Computed values

We ran PBE0@PBE on ZrHfO4 [P21/c] (-2.25% uniaxial strain along [001], other dimensions held) and found that its theoretical smallest direct gap is 6.491 eV.

When La3ReO8 [Cmcm] (-0.5% uniaxial strain along [100]) is calculated with DFT (PBEsol), the theoretical smallest direct gap is 1.851 eV.

Measurements on Se (P3121) find a smallest direct gap of 1.95 eV (at an unstated temperature). When t-Se is calculated with PBE+D3+SOC (remark: doubtful: it relaxed to a cell whose proportions differ from the given one's by over 8%), the theoretical smallest direct gap is 0.256 eV.

When ordered Sn0.2Si0.8C [R3m, no. 160] is calculated with GFN1-xTB (tight binding), the theoretical smallest direct gap is 2.724 eV.

When ordered Cs0.5Rb0.5Cl [P4/mmm, no. 123] ((001) plane strained biaxially by +1%) is calculated with r2SCAN meta-GGA, the theoretical smallest direct gap is 5.447 eV.

When a sheet of MoSeTe (+1% biaxial strain in its plane) is calculated with HSE06@PBE, the theoretical smallest direct gap is 1.765 eV.

When wolframite-type GaTaO4 [P2/c] is calculated with DFT (PBEsol), the theoretical smallest direct gap is 3.610 eV.

Experimentally, unstrained InGaO3 (β-Ga2O3 type, C2/m) has a band gap of 3.3 eV (approximate). We ran HSE06@PBE on InGaO3 [Cm, no. 8] (-1.5% axial strain in the [010] direction) and found that its theoretical smallest direct gap is 2.871 eV.

We ran DFT-LDA on LiZnAlF6 [P312] and found that its theoretical smallest direct gap is 6.012 eV.

We ran LDA (VWN) on ordered Ga0.5Al0.5N [P3m1, no. 156] and found that its theoretical smallest direct gap is 2.902 eV.

We ran DFT (PBE) on ordered Na0.5Li0.5NbO3 [R32, no. 155] and found that its theoretical smallest direct gap is 2.372 eV.

We ran HSE06 hybrid DFT on ordered Cd0.5Hg0.5Te [P-4m2, no. 115] and found that its theoretical smallest direct gap is 0.573 eV.

When Al3PAsSb [P3m1, no. 156] (+2% axial strain in the [11-20] direction) is calculated with PBE0, the theoretical smallest direct gap is 1.788 eV.

When ordered In0.25Al0.75P [R3m, no. 160] is calculated with GW (G0W0@PBE), the theoretical smallest direct gap is 2.673 eV.

We ran HSE06@PBE on KMgCO3F [P-6m2, no. 187] and found that its theoretical smallest direct gap is 5.526 eV.

When double perovskite Ba2ScNbO6 is calculated with HSE06 hybrid DFT, the theoretical smallest direct gap is 4.235 eV.

We ran PBEsol+U on TiSi3O8 [R3m, no. 160] and found that its theoretical smallest direct gap is 4.436 eV.

Experimentally, CdIn2Se4 (I-4) has a smallest direct gap of 1.49 eV (β, absorption edge). We ran DFT (PBE) on defect chalcopyrite CdIn2Se4 and found that its theoretical smallest direct gap is 0.963 eV.

When K5RbS6 [Amm2, no. 38] ((100) plane strained biaxially by -1.5%) is calculated with HSE06@PBE, the theoretical smallest direct gap is 2.758 eV.

When PbCdS2 [R3m] is calculated with HSE06@PBE, the theoretical smallest direct gap is 2.447 eV.

We ran DFT (PBEsol) on LuGaAl2O6 [Cm, no. 8] and found that its theoretical smallest direct gap is 3.254 eV.

When CsCl-type CsAu [Pm-3m, no. 221] (-2.4% axial strain in the [001] direction) is calculated with HSE06@PBE, the theoretical smallest direct gap is 1.913 eV.

We ran HSE06@PBE on PbSiCl6 [C2] (-1.2% uniaxial strain along [100]) and found that its theoretical smallest direct gap is 4.749 eV.

When GeTe [Cmcm, no. 63] is calculated with GLLB-SC, the theoretical smallest direct gap is 0.937 eV.

When a free-standing 2D crystal of ordered WS0.5Se1.5 is calculated with DFT (PBEsol), the theoretical smallest direct gap is 1.693 eV.

When HfZrGeTiO8 [I-4, no. 82] is calculated with RPBE, the theoretical smallest direct gap is 3.389 eV.

In the lab, unstrained Si3N4 (P31c) shows an optical gap of 5.6 eV (powder, diffuse reflectance edge). When α-Si3N4 (+2.4% axial strain in the [11-20] direction) is calculated with GFN1-xTB (tight binding), the theoretical smallest direct gap is 4.906 eV.

When ScTaO4 [P-4m2, no. 115] (in the YTaO4 lattice) is calculated with HSEsol, the theoretical smallest direct gap is 4.132 eV.

When a free-standing 2D crystal of ordered MoS0.5Se1.5 (+2% uniaxial strain along the shortest lattice vector) is calculated with DFT (PBEsol), the theoretical smallest direct gap is 1.421 eV.

We ran HSE06@PBE on Sn3Ge3N8 [Imm2] and found that its theoretical smallest direct gap is 1.589 eV.

As measured, SbNbO4 (Pna21) has a band gap of 3.1 eV (powder, diffuse reflectance). When SbNbO4 [Pnna, no. 52] is calculated with HSE06@PBE, the theoretical smallest direct gap is 4.014 eV.

When unstrained In0.75Ga0.25As (alloy, F-43m) is measured, the band gap is 0.57 eV (12 K, band-to-band photoluminescence peak). We ran DFT (PBE) on In3GaAs4 [R3m] (on the lattice of In3GaP4) (remark: doubtful: the gap is so narrow that the bands may be crossed or inverted) and found that its theoretical smallest direct gap is 0.131 eV.